Task: estimate the r2SCAN result for Li4CuNCl2 (space group Immm) (remark: without LO-TO splitting).
Answer: highest Γ-point phonon frequency 799 1/cm

Task: estimate the PET-OMat-S (machine-learned potential) result for Cu3InSb2 (space group I4/mmm).
Answer: average volume per atom 20.1 Å³/atom

Task: estimate the r2SCAN result for Li4CuNBrCl (space group Imm2) (-0.5% biaxial strain in the (010) plane).
Answer: average volume per atom 16.3 Å³/atom

Q: What does PBEsol give for CaMgAsH (space group P4/nmm)?
A: The elastic-constant Debye temperature T_D is 387.2 K.

Task: estimate the HSE06+D3 result for GaCl2Br (space group C2/m) (at 1.5 GPa).
Answer: average volume per atom 28.0 Å³/atom

Task: estimate the rMGGAC result for GaVO4 (space group F-43m) (remark: doubtful: the run may have ended in a false, metastable or unconverged electronic or spin state).
Answer: effective mass of electrons 8.66 m₀

Task: estimate the PET-OMAD-S (machine-learned potential) result for Sc2Te2Se (space group Cc).
Answer: polycrystalline transverse sound velocity 2.194 km s⁻¹ and elastic-constant Debye temperature T_D 242.4 K

Task: estimate the PET-OMat-S (machine-learned potential) result for AgIrS2 (space group R3m).
Answer: formation enthalpy -0.13 eV per atom

Q: What does BEEF-vdW give for AgI3 (space group R-3m)?
A: The lowest ω_opt(Γ) (< 0 if imaginary) is 27.72 1/cm.

Q: What does MACE-MPA-0 (machine-learned potential) give for LiYSTe (space group P3m1)?
A: The average volume per atom is 27.4 Å³/atom.

Task: estimate the MACE-MPA-0 (machine-learned potential) result for BaSr2NiSi2O8 (space group P-3m1).
Answer: bulk modulus 104 GPa

Q: What does r2SCAN give for Cd2STe (space group Pmn21) (at 1.5 GPa)?
A: The average volume per atom is 29.0 Å³/atom.

Task: estimate the r2SCAN result for MoAl4 (space group I4/m).
Answer: mass per unit volume 4.500 g/cc, average distance from each atom to its closest neighbor 2.662 angstrom, length of lattice vector a 6.551 angstrom, unit-cell parameter c 3.506 angstrom and avg. NN distance at the Mo site (12 neighbors) 2.773 angstrom
When MoAl4 (Cm) is measured, the density is 4.287 g/cm³ (X-ray).

Q: What does r2SCAN give for Cu2PtNiAl2 (space group P4mm)?
A: The lowest ω_opt(Γ) (< 0 if imaginary) is 105.6 1/cm.

Task: estimate the optPBE-vdW result for Sn7S3Se4 (space group R3m) (remark: doubtful: it includes the strain energy of another functional's geometry).
Answer: formation enthalpy -0.48 eV per atom

Q: What does BEEF-vdW give for MoP (space group I41md) (remark: without LO-TO splitting)?
A: The highest Γ-point phonon frequency is 426 1/cm.
When MoP (P-6m2) is measured, the highest zone-centre phonon is 409 cm⁻¹ (single crystal, Raman at room temperature).

Task: estimate the HSE06 result for Y3NbRu4 (space group P4/mmm) (remark: doubtful).
Answer: average DOS within approximately ±0.2 eV of the Fermi level 0.308 states/eV per atom

Task: estimate the r2SCAN result for Hf4AlSnC2 (space group P-6m2).
Answer: formation enthalpy -0.83 eV per atom

Q: What does HSE06 give for SrMg3O4 (space group Pm-3m)?
A: The mass per unit volume is 3.938 g/cc, the average distance from each atom to its closest neighbor is 2.279 angstrom, the length of lattice vector a is 4.558 angstrom and the avg. NN distance at the Mg site (6 neighbors) is 2.279 angstrom.

Task: estimate the LDA result for MoN2 (space group P63/mmc).
Answer: average volume per atom 9.2 Å³/atom

Q: What does PBEsol give for RbKZn2As2 (space group P-3m1)?
A: The average volume per atom is 26.8 Å³/atom.

Task: estimate the PBEsol result for Hf2Ge (space group I4/mcm) (uniaxially strained by -0.5% along [110]).
Answer: lowest ω_opt(Γ) (< 0 if imaginary) 94.32 1/cm

Task: estimate the PET-OMat-S (machine-learned potential) result for LaMn2Ga2 (space group I4/mmm) (remark: not the ground state; without LO-TO splitting).
Answer: highest Γ-point phonon frequency 214 1/cm

Task: estimate the HSE06 result for HgGa4P4Se (space group R3m).
Answer: calculated energy band gap 1.64 eV

Q: What does HSE06+D3(BJ) give for HfTiSe4 (space group P2/m)?
A: The calculated energy band gap is 0.20 eV.

Task: estimate the r²SCAN+rVV10 result for 6R-PbI2.
Answer: calculated E_g (direct) 2.609 eV
When PbI2 (hexagonal, P-3m1) is measured, the band gap is 2.3 eV (300 K, direct).

Task: estimate the HSE06 result for TiNbVW (space group F-43m) (at 1.5 GPa).
Answer: calculated energy band gap 0.00 eV

Q: What does PBEsol give for Cs2RbBr3F6 (space group C2/m)?
A: The reciprocal of the direction-averaged inverse hole effective mass is 3.161 m₀, the maximum phonon frequency at Γ (simulation cell) is 455.2 1/cm and the formation energy referenced to the R-3m phases of RbBrF2 and CsBrF2 is 0.193 meV per atom.

Task: estimate the PET-OMAD-S (machine-learned potential) result for FeB-type LaSi (space group Pnma).
Answer: average volume per atom 24.8 Å³/atom
In the lab, it shows a volume of 25.16 Å³/atom (diffraction).

Task: estimate the WC result for Ba3SrGe2S8 (space group Pm) (with the lattice vectors of Ba3SrGe2Se8).
Answer: calculated energy band gap 2.23 eV

Task: estimate the vdW-DF-cx result for SrLaAsS (space group R3m).
Answer: average volume per atom 28.4 Å³/atom

Q: What does PBEsol give for MgGdCu2 (space group Fm-3m)?
A: The elastic-constant Debye temperature T_D is 223.7 K.